{"compound": "Fe2CoNi", "space_group": "P4/mmm", "system": "-0.5% biaxial strain in the (001) plane", "method": "PET-OMat-S (machine-learned potential)", "strain energy per atom [meV per atom]": 0.482, "average in-plane stress (σxx + σyy)/2 (tensile > 0) [GPa]": -1.573}
{"compound": "Mo₃ReS₄Se₄", "space_group": "P6̄m2, no. 187", "method": "LDA", "average DOS within approximately ±0.4 eV of the Fermi level [states/eV per atom]": 0.249, "spin polarisation in the vicinity of the Fermi level [%]": 8.02, "maximum local spin moment [Bohr magnetons]": 0.234}
{"compound": "In2GaAlN4", "space_group": "Cm", "system": "+1.5% uniaxial strain along [100]", "method": "GFN1-xTB (tight binding)", "strain energy per atom [meV per atom]": 1.224, "longitudinal stress in uniaxial tension (+) or compression (−) [GPa]": 1.730}
{"compound": "γ′-NbCo₃", "system": "ε_biax = -1% in the (001) plane", "method": "PBEsol", "average DOS within approximately ±0.2 eV of the Fermi level [states/eV per atom]": 0.928, "mean magnitude of the group velocity on the Fermi surface [10⁵ m/s]": 2.737, "strain energy per atom [meV per atom]": 2.943, "average in-plane stress (σxx + σyy)/2 (tensile > 0) [GPa]": -4.101}
{"compound": "PtSi (platinum silicide)", "space_group": "Pm3̄m, no. 221", "method": "PBEsol", "ΔEf [eV atom⁻¹]": -0.3, "experiment": "PtSi (Pnma): formation enthalpy = -120 kJ/mol (298.15 K)"}
{"compound": "Sc₂InYN₄ (scandium indium yttrium nitride)", "space_group": "P2/m, no. 10", "method": "PBEsol", "theoretical bandgap [eV]": 0.7}
{"compound": "Li₂Sr₂Mg₂O₅ (lithium strontium magnesium oxide)", "space_group": "P3̄m1, no. 164", "method": "rigid-ion Morse (force field)", "VRH shear modulus G [GPa]": 46.81, "VRH-averaged elastic modulus E [GPa]": 123.1, "single-crystal elastic constant C11 [GPa]": 152.2, "single-crystal elastic constant C12 [GPa]": 92.42, "single-crystal elastic constant C13 [GPa]": 76.05, "single-crystal elastic constant C33 [GPa]": 207.1}
{"compound": "KLi7O4", "space_group": "P-43m", "method": "PBE+D3(BJ)", "CBM effective mass [m_e]": 0.58}
{"compound": "PbSi2C3", "space_group": "Imm2", "system": "+1.6% uniaxial strain along [010]", "method": "PET-MAD-S 1.6+D3(BJ) (machine-learned potential)", "minimum optical phonon frequency ω_min at the Γ point (imaginary modes negative) [cm⁻¹]": 156.0}
{"compound": "MgCd₂Zn₅Te₈ (magnesium cadmium zinc telluride)", "space_group": "P3m1, no. 156", "method": "PBE", "volume [A^3/atom]": 32}
{"compound": "inverse spinel MgGa₂O₄", "space_group": "Imma, no. 74", "system": "uniaxially strained by +2.25% along [001], zero transverse strain", "method": "PBEsol", "mean nearest-neighbour distance [Å]": 1.927, "shortest center-to-vertex distance in the Mg coordination polyhedron [Å]": 2.046, "maximum distance from Mg to its first-shell neighbors [Å]": 2.099}
{"compound": "In", "space_group": "I4/mmm, no. 139", "system": "ε_biax = +2.4% in the (001) plane", "method": "PBE+D3(BJ)", "remark": "doubtful", "strain energy per atom [meV per atom]": 3.772}
{"compound": "Pd-Ni-In compound PdNi₆In₅", "space_group": "Imm2, no. 44", "method": "PW91", "average DOS within approximately ±0.4 eV of the Fermi level [states/eV per atom]": 0.591}
{"compound": "GaAl₅As₆ (gallium aluminum arsenide)", "space_group": "Pmm2, no. 25", "system": "uniaxial strain ∥ [010]: +2%", "method": "PBEsol", "CBM effective mass [m_e]": 0.32}
{"compound": "MgSiN2", "space_group": "R-3m", "method": "SCAN", "theoretical direct gap Eg,dir [eV]": 5.919, "experiment": "MgSiN2 (Pna21): smallest direct gap = 6.35 eV (film, optical transmittance)"}
{"compound": "Mo₂Se₃Te", "space_group": "P3̄m1, no. 164", "method": "HSE06@PBE", "theoretical direct gap Eg,dir [eV]": 1.327, "experiment": "Mo2Se3Te (alloy, P63/mmc): optical gap = 1.42 eV (1 layer, photoluminescence peak)"}